crystal & space group & case & functional & remark & result & measured \\
\hline
cubic perovskite calcium zirconium trioxide & - & - & PBEsol & without LO-TO splitting & highest-frequency Γ mode without LO–TO splitting 612 1/cm & - \\
monoclinic Al$_{2}$PAs & Pm & - & PET-OMat-S (machine-learned potential) & - & volume 22.2 A^3/atom & - \\
monoclinic zinc metavanadate & C2 & +0.5% uniaxial strain along [001] & PBEsol & - & a-axis length 9.814 angstrom; cell parameter along the b axis 3.599 angstrom; lattice parameter c 6.767 angstrom; density 3.683 g/cm3; average nearest-neighbor distance 1.737 angstrom; minimum distance from V to its nearest neighbors 1.658 angstrom & unstrained ZnV2O6 (C2): density 4.38 g/cm³ (single crystal, X-ray density) \\
orthorhombic VPtNi & Pmmm & +3% biaxial strain in the (001) plane & PBE & - & DOS near E$_{F}$ (about ±0.2 eV) 0.893 states/eV per atom & - \\
ZnMn2Te4 & Fd-3m & +1.5% biaxial strain in the (111) plane & CHGNet 0.3.0 (machine-learned potential) & - & volume 27.9 A^3/atom & - \\
trigonal MgZnO$_{2}$ & P3m1 & - & PW91 & - & relative total energy (C2 phase taken as zero) -22.00 meV per atom & - \\
CdZn6O7 & Imm2 & - & LDA & - & hole effective mass m$_{h}$* harmonically averaged over directions 0.352 mₑ & - \\
trigonal WTaSeTe$_{3}$ & P3m1 & - & r²SCAN+rVV10 & - & calculated E$_{gap}$ 0.00 eV & - \\
W2Mo2Se3Te5 & Pm & +1.12% shear strain between [100] and [010] & PBE+D3(BJ) & - & average nearest-neighbor distance 2.655 angstrom; minimum distance from Mo to its nearest neighbors 2.518 angstrom; maximum distance from Mo to its first-shell neighbors 2.849 angstrom & - \\
cubic InWO$_{3}$ & Pm$\bar{3}$m & started as R-3c & PBEsol & - & density 9.260 g/cm3; average nearest-neighbor distance 2.145 angstrom; a-axis length 3.961 angstrom; minimum pair distance r$_{min}$ around W sites 1.981 angstrom & - \\
Ti2Nb3N5 & R-3m & - & MACE-MPA-0 (machine-learned potential) & without LO-TO splitting & highest-frequency Γ mode without LO–TO splitting 531 1/cm & - \\
rhombohedral barium hypomanganate & R$\bar{3}$m & +0.5% uniaxial strain along [0001] & PBEsol & - & volume 15.1 A^3/atom & unstrained Ba3Mn2O8 (R-3m): volume 15.53 Å³/atom (295 K, diffraction) \\